First-principles data

| Formula | Symmetry | Method | Volume [Å³/atom] | experiment |
|---|---|---|---|---|
| LaCN2Cl | P2_1/m | DFT (PBEsol) | 15.5 | volume = 15.92 Å³/atom (diffraction) |